Simulation summary

Measurements on unstrained InSb (F-43m) find a highest zone-centre phonon of 179.5 cm⁻¹ (300 K, THz-TDS and far-FTIR reflectivity). PBE gives zinc-blende InSb (F-43m) (-2% uniaxial strain along [001]) (remark: without LO-TO splitting) a maximum zone-center phonon frequency (no LO-TO splitting) of 168 1/cm.